Calculations on AgMoO6As (space group P-1) with r²SCAN yield an average volume per atom of 13.3 A^3/atom.
With phonons alone in PBEsol, at 300 K, we obtain for VScGeH (space group I4/mmm) an electron mean free path λ (300 K) of 7.8 nm.
With GGA-PBEsol, we obtain for CaMoO3 (space group Imma) a crystallographic density Dx of 5.24 g/cm³ and a density of states at the Fermi level of 0.47 per eV per atom. In experiments on CaMoO3 (perovskite type, Pnma), the density is 5.171 g/cm³ (X-ray cell volume).
Calculations on NiTa4Si (space group P4/mcc) with r²SCAN yield a crystallographic density Dx of 14.23 g/cm³, an E_coh of 7.30 eV atom⁻¹ and a density of states at the Fermi level of 0.69 per eV per atom.
With r²SCAN, we obtain for LaIr2Ge2 (space group P4/nmm) a formation enthalpy of -0.86 eV atom⁻¹.
Calculations on AlSiS3 (space group P-31m) with r2SCAN+rVV10 yield a total magnetic moment per atom of 0.00 μB/atom.
With rev-vdW-DF2, we obtain for tin(II) bromide iodide (space group Pnma) a crystallographic density Dx of 5.31 g/cm³ and a decomposition energy (negative if stable) of -4 meV atom⁻¹.
With HSE, we obtain for 3R-copper indium oxide a total magnetic moment per atom of 0.00 μB/atom.
With r2SCAN+rVV10, we obtain for SnGa2Br4 (space group C2/m) a mean refractive index change per unit pressure of 98.10 10⁻³ per GPa, a stress-optical constant C_max of 69.24 per TPa, a largest longitudinal-mode acousto-optic figure of merit of 453.4 10⁻¹⁵ s³/kg and a maximum Brillouin figure of merit n⁷p²/(ρv) of 7681.7 10⁻⁹ m² s/kg.
With HSE, we obtain for WGaCs3O6 (space group P2) a theoretical electronic band gap of 4.87 eV.
Calculations on Tl3CuO2 (space group C2/c) with BEEF-vdW yield a total magnetic moment per atom of 0.00 μB/atom.
Calculations on AlTeBr3Cl4 (space group R3) with r2SCAN+D4 yield a formation enthalpy of -1.07 eV atom⁻¹.
Calculations on Zn6SiO8 (space group P-42m) with r²SCAN yield an electronic contribution to the dielectric constant from r2SCAN of 3.64.
Calculations on Zr2Si2AsTe (space group P4mm) with r2SCAN+rVV10 yield a formation enthalpy of -0.87 eV atom⁻¹.
Calculations on Li8GeO6 (space group C2) with HSE yield a theoretical electronic band gap of 5.50 eV.
With a constant relaxation time in r2SCAN with spin-orbit coupling, we obtain for strontium dihydride (space group P4/nmm) (temperature: 300, doping: 20) a thermopower at room temperature for electron doping of 10²⁰ cm⁻³ within the constant scattering time approximation of -147 μV/K and a Seebeck coefficient at room temperature and a hole concentration of 10²⁰ cm⁻³ in the constant relaxation time approximation of 163 μV/K.
With r2SCAN+rVV10, we obtain for K2NaB3F12 (space group P213) a crystallographic density Dx of 2.26 g/cm³, a decomposition energy (negative if stable) of 46 meV atom⁻¹ and an E_coh of 5.02 eV atom⁻¹.
Calculations on SnSc2B2 (space group P-6m2) with r²SCAN yield an average volume per atom of 15.0 A^3/atom.
Calculations on Sn2TeBr2 (space group P-3m1) with r2SCAN+rVV10 yield a formation enthalpy of -0.56 eV atom⁻¹.
With r2SCAN+rVV10, we obtain for Pb2BaP2 (space group P-3m1) a frequency of the lowest Γ-point optical mode of 43 cm-1, a highest optical phonon frequency for q → 0 including the nonanalytic term of 280 cm-1 and a mean polar phonon frequency of 204 cm-1.
With r2SCAN+rVV10, from the Fermi surface, we obtain for C14 Laves phase Re2Sc a mean plasma frequency of 4.30 eV.
With r2SCAN, for the best-conducting or the mean polarisation, we obtain for SrAu2 (space group Imma) (remark: above a zero of ε1 at 1.64 eV that is too damped to count) a lowest plasmon energy (best-conducting or mean polarization) of 7.24 eV.
With optB86b-vdW, we obtain for alpha-SnSe (space group Pnma) an average volume per atom of 27.0 A^3/atom. As measured, SnSe (Fm-3m) has a volume of 27.27 Å³/atom (diffraction).
With r²SCAN, we obtain for PtLu2 (space group I4/mmm) an average volume per atom of 23.8 A^3/atom.